Simulation summary

MACE-MPA-0 (machine-learned potential) run on tetragonal Fe5WSi4 (space group P4/mmm, tetragonal) finished: volume = 10.7 Å³/atom
SevenNet-l3i5 (machine-learned potential) run on FeCo2Pd3 (space group Cm) (remark: doubtful) finished: volume = 13.5 Å³/atom
DFT-PBEsol run on hexagonal Sc3CuZn3Si2 (space group P-62m, hexagonal) finished: volume = 15.8 Å³/atom
r2SCAN+rVV10 run on tetragonal ScZn2Ga2 (space group I4/mmm, tetragonal) finished: volume = 16.6 Å³/atom
DFT-PBEsol run on monoclinic Pb4CdSe2STe2 (space group Cm, monoclinic) finished: volume = 28.4 Å³/atom
DFT-r2SCAN run on TaMoSiC3 (space group Cm) finished: volume = 12.4 Å³/atom
DFT-r2SCAN run on tetragonal NbNi (space group P4/mmm, tetragonal) finished: volume = 14.0 Å³/atom
DFT-PBEsol run on rhombohedral ordered In0.5Al0.5Se (space group R3m, rhombohedral) finished: volume = 22.6 Å³/atom
PET-OMAD-S (machine-learned potential) run on monoclinic AgClBr2 (space group C2/m, monoclinic) finished: volume = 27.2 Å³/atom
DFT-r2SCAN run on monoclinic TlIn3Ga4C6 (space group Pm, monoclinic) finished: volume = 15.5 Å³/atom
DFT-r2SCAN run on tetragonal Cs2CaH4 (space group I4/mmm, tetragonal) finished: volume = 23.4 Å³/atom
SevenNet-0 (machine-learned potential) run on cubic V2MoMn (space group F-43m, cubic) finished: volume = 13.5 Å³/atom
PET-OMat-S (machine-learned potential) run on trigonal Mo2CoNi2Si4 (space group P-3m1, trigonal) finished: volume = 14.1 Å³/atom
DFT-PBEsol run on orthorhombic CoPSe (space group Pbca, orthorhombic) finished: volume = 14.2 Å³/atom
PET-MAD-S 1.6 (machine-learned potential) run on VHfTaC3 (space group I4mm) finished: volume = 10.9 Å³/atom
DFT-r2SCAN run on cubic Cs2RbCrF6 (space group Fm-3m, cubic) finished: volume = 19.3 Å³/atom
DFT-r2SCAN run on perovskite BiInO3 (space group Pna21, orthorhombic) finished: volume = 14.1 Å³/atom [experimental value: volume = 13.99 Å³/atom (diffraction)]
MACE-MPA-0+D3(BJ) (machine-learned potential) run on triclinic Y6S3Te2Se4 (space group P1, triclinic) finished: volume = 28.0 Å³/atom
DFT-r2SCAN run on Ca4PdAu3Al4Ge4 (space group R3m) finished: volume = 21.3 Å³/atom
DFT-r2SCAN run on Co2Si (space group Pnma) (remark: doubtful) finished: volume = 10.4 Å³/atom [experimental value: volume = 10.89 Å³/atom (diffraction)]
r2SCAN+rVV10 run on orthorhombic V2CrRh5 (space group Amm2, orthorhombic) (remark: not the ground state) finished: volume = 13.3 Å³/atom
DFT-PBEsol run on hexagonal Y3RhPd2Ga3 (space group P-62m, hexagonal) finished: volume = 18.9 Å³/atom
DFT-r2SCAN run on Lu3In3Te2Se4 (space group P1) finished: volume = 30.4 Å³/atom
PET-OMat-S (machine-learned potential) run on Ti5Ru7 (space group P-3m1) finished: volume = 15.5 Å³/atom